Calculated properties

As4La2MnPt3 (space group P-4m2, No. 115), ferromagnetic (001) planes stacked antiferromagnetically by HSE -> density of electronic states g(E) within roughly 0.4 eV on either side of the Fermi level 0.243 states/eV per atom, largest atomic spin magnetic moment 4.290 μ_B
AlMgScTe4 (space group I-4, No. 82), under uniaxial strain of -0.5% in the [110] direction by HSE -> average electron effective mass 0.50 m₀
Sr2SeI2 (space group R-3m) by r²SCAN+D3(BJ) -> average electron effective mass 0.78 m₀
Hg4SSeTe6Zn4 (space group P1, No. 1), under biaxial strain of +1.2% in the (001) plane by GGA-PBEsol -> volume per atom 29.7 A^3/atom
ferrocene (C10H10Fe) (space group P2_1/c, No. 14), 2 GPa by mBEEF -> average electron effective mass 5.14 m₀
BiSe2 (space group C2/m, No. 12), under uniaxial strain of -1.2% in the [010] direction by HSE06+D3 -> distance from Bi to its farthest first-shell neighbor 2.982 Å, average lateral strain 0.251 %
Al2MnRu3 (space group P4/mmm, No. 123) by GGA-PBEsol (remark: not the ground state) -> longitudinal wave velocity of the polycrystalline aggregate 6.697 km/s, isotropic aggregate V_S 3.747 km/s, Θ_D (elastic) 528.3 K
GeS10Sb6 (space group R-3m, No. 166), 0.5 GPa by r²SCAN+rVV10 -> a 3.869 Å, c 92.17 Å, mass per unit volume 4.685 g/cm3, mean nearest-neighbor separation 2.687 Å, smallest first-neighbour distance of germanium 2.698 Å, distance from Ge to its farthest first-shell neighbor 2.698 Å
ClPSe (space group P2_1/m, No. 11), lattice parameters set to AsSeCl values by vdW-DF2 -> calculated VBM–CBM gap 0.70 eV
CdO8S2Sr (space group R-3, No. 148) by r²SCAN (remark: doubtful) -> m_h* (harmonic average over directions) 3.120 m₀
Y3CoTe (space group P21/m), +3% shear strain between [010] and [100] by HSE (remark: doubtful: the cells may differ in a second way, such as a distortion that only some of them made, so their differences needn't come from the stated change) -> density of electronic states g(E) within roughly 0.2 eV on either side of the Fermi level 0.378 states/eV per atom, energy difference ΔE with respect to the unstrained lattice -1.223 meV atom⁻¹, σ_shear 0.524 GPa
BrClSc2Te2 (space group Cm, No. 8) by rVV10 (remark: doubtful) -> average electron effective mass 1.49 m₀
CuPdV2 (space group P4/mmm, No. 123) by MS1 -> volume per atom 13.0 A^3/atom
AgNb2Pd3 (space group P4mm, No. 99), lattice parameters set to Hf2Pd3Ag values by GGA-PBEsol -> density of electronic states g(E) within roughly 0.2 eV on either side of the Fermi level 0.750 states/eV per atom, second-order elastic constant C11 152.6 GPa, second-order elastic constant C12 185.2 GPa, second-order elastic constant C13 108.0 GPa, second-order elastic constant C33 238.3 GPa, second-order elastic constant C44 64.84 GPa
AgIr4Ta3 (space group P4/mmm, No. 123) by GGA-PBEsol -> calculated VBM–CBM gap 0.00 eV
VNi7Ge2 (space group I4/mmm) by MACE-MPA-0 (machine-learned potential) -> ΔH_f -0.18 eV/atom
AgPtCuAl5 (space group P4mm), -1.5% uniaxial strain along [001] by r²SCAN -> average lateral strain 0.488 %
C3HfNb3Si (space group R3m, No. 160) by HSE -> calculated VBM–CBM gap 0.00 eV
GeHf2Si2Ta (space group Cmmm, No. 65) by HSE -> volume per atom 17.2 A^3/atom
MnS (space group Fm-3m, No. 225) by PET-OMat-S (machine-learned potential) (remark: not the ground state) -> compression modulus 62 GPa [measured: bulk modulus = 74 GPa (powder, X-ray diffraction in a diamond anvil cell)]
BiCl6CsGe (space group P312, No. 149) by r²SCAN -> second-order elastic constant C11 20.74 GPa, second-order elastic constant C12 17.76 GPa, second-order elastic constant C13 10.02 GPa, second-order elastic constant C33 12.95 GPa, second-order elastic constant C44 5.63 GPa
CaPd2Sn2Y (space group P-3m1, No. 164) by GGA-PBEsol (remark: without LO-TO splitting) -> highest-frequency Γ mode without LO–TO splitting 205 cm⁻¹
CaO6Pd2Sr (space group Amm2, No. 38), under uniaxial strain of -2.4% in the [010] direction by DD-PBE0 -> calculated VBM–CBM gap 1.56 eV
Al2Co6Ga3In (space group Cm, No. 8) by GGA-PBEsol -> mass per unit volume 8.476 g/cm3, mean nearest-neighbor separation 2.452 Å, a 8.141 Å, b-axis lattice constant 5.774 Å, c 6.422 Å, conventional unit cell angle β 108.3 deg
GePt3Sc (space group P4mm, No. 99) by PET-OMat-S (machine-learned potential) -> second-order elastic constant C44 33.47 GPa, isotropic Poisson ratio (VRH) 0.318, longitudinal wave velocity of the polycrystalline aggregate 3.890 km/s, isotropic aggregate V_S 2.010 km/s, Θ_D (elastic) 252.5 K
F6PbPd (space group R-3m, No. 166) by GGA-PBEsol -> a 7.275 Å, c 6.940 Å, mass per unit volume 6.697 g/cm3, mean nearest-neighbor separation 2.015 Å
Ta3W (space group Immm, No. 71) by r²SCAN -> density of electronic states g(E) within roughly 0.2 eV on either side of the Fermi level 0.881 states/eV per atom, Fermi-surface average of v_F 5.181 10⁵ m/s, Voigt–Reuss–Hill shear modulus 83.53 GPa, Hill Young's modulus E_H 223.2 GPa, isotropic Poisson ratio (VRH) 0.336, longitudinal wave velocity of the polycrystalline aggregate 4.421 km/s
C14H16Ag2N6O8 (space group P-1) by HSE06+D3(BJ) (remark: without LO-TO splitting) -> highest-frequency Γ mode without LO–TO splitting 3260 cm⁻¹
Ru3CuGa4 (space group R-3m) by MACE-MPA-0 (machine-learned potential) -> volume per atom 13.8 A^3/atom
BaCr2O5 (space group Pmmn, No. 59), under uniaxial strain of +1.5% in the [001] direction by r²SCAN+rVV10 -> energy difference ΔE with respect to the unstrained lattice 0.340 meV atom⁻¹, uniaxial normal stress (compression negative) 0.543 GPa
N4Sn3Y (space group P6_3/mmc, No. 194) by GGA-PBEsol -> density of electronic states g(E) within roughly 0.4 eV on either side of the Fermi level 0.103 states/eV per atom
In3GaBAs5 (space group R3m) by PET-OMat-S (machine-learned potential) (remark: without LO-TO splitting) -> highest-frequency Γ mode without LO–TO splitting 587 cm⁻¹